## tetragonal Bi2Na2O2SSe in P4mm
r2SCAN results
volume: 19.2 Å³ per atom

## monoclinic Sn4Te4SSe3 in Cm
rVV10 results
volume: 29.1 Å³ per atom

## ZnSnBi2 in I-42d
PBEsol results
volume: 34.1 Å³ per atom

## NbWS3Se in P3m1
HSE06+D3(BJ) results
volume: 18.0 Å³ per atom

## orthorhombic In2ScS4 in Imma
r2SCAN+SOC results
volume: 23.3 Å³ per atom

## monoclinic TaLuS4 in C2/c
HSE12+SOC results
volume: 21.0 Å³ per atom

## trigonal AlGa3N3As in P3m1
r2SCAN+SOC results
volume: 13.7 Å³ per atom

## orthorhombic Al3Ni5 in Cmmm, +1% biaxial strain in the (010) plane
OFR2 results
volume: 11.4 Å³ per atom

## rhombohedral TaV2WC4 in R3m
r2SCAN+SOC results
volume: 9.9 Å³ per atom

## YVO4 in I41/amd
PBEsol results
volume: 13.2 Å³ per atom
observed: volume = 13.28 Å³/atom (diffraction)

## orthorhombic Rh2Ti in Cmmm, +0.5% biaxial strain in the (001) plane
HSE06 results
volume: 14.1 Å³ per atom

## In3GaSe2S2 in Cm, at 6 GPa
PET-OMAD-S+D3(BJ) (machine-learned potential) results
volume: 19.9 Å³ per atom